First-principles data

Calculations on In2LiPS2 [I-4m2] with vdW-DF-cx yield a formation energy of -0.7 eV per atom. With LDA, we obtain for Ru4S3OCl4 [P3m1] a net magnetic moment of 0.0 μB per atom. With HSE06, we obtain for Cs2TiF4Cl2 [C2/m] (at 2 GPa) a calculated smallest direct gap of 4.882 eV. With HSE06, we obtain for Li5Mg [P-62m] a density of states within about 0.2 eV of the Fermi level of 0.395 states/eV per atom. With r2SCANh, we obtain for Cs2Rb4OTe2 [C2/m] (remark: doubtful: it includes the strain energy of another functional's geometry) an energy of mixing from Cs6OTe2 and Rb6OTe2 in the P-3m1 structure of 6.275 meV/atom. With optB88-vdW, we obtain for GaAuO2 [P63/mmc] a formation energy of -1.4 eV per atom. With r2SCAN+D4, we obtain for AlCuBr4 [I-4] a volume of 28 Å³ per atom. When AlCuBr4 (P-42c) is measured, the volume is 29.04 Å³/atom (293 K, diffraction). With LDA, we obtain for OsTeSe [Pmn21] a calculated smallest direct gap of 0.866 eV. Calculations on SrMn2P2 [P-3m1] with HSE06 (remark: doubtful: it relaxed to a cell whose proportions differ from the given one's by over 8%) yield a largest spin moment on one atom of 4.537 μB. Calculations on W3Mo [P4/mmm] with HSE06 yield a calculated band gap of 0.0 eV. With r²SCAN, we obtain for Au2CuSn [P4/mmm] a volume of 17 Å³ per atom. With r²SCAN, we obtain for MgGeS3 [R-3] a hole mass (harmonic mean over directions) of 0.693 m_e. Calculations on Co2BaGeP [I4mm] with MACE-MPA-0 (machine-learned potential) yield a formation energy of -0.6 eV per atom. With N12, we obtain for SnO2 [Pbca] (remark: doubtful) a mean electronic relative permittivity of 5.434 and a long-wavelength refractive index (mean over directions) of 2.331. Experimentally, SnO2 (P42/mnm) has a refractive index of 1.997 (at 589 nm). Experimentally, SnO2 (rutile, P42/mnm) has an electronic permittivity of 4. Calculations on TaGe [I41md] with TM yield a volume of 18 Å³ per atom. Calculations on AgYBaTe3 [Cmcm] with r²SCAN yield a static dielectric constant of 16.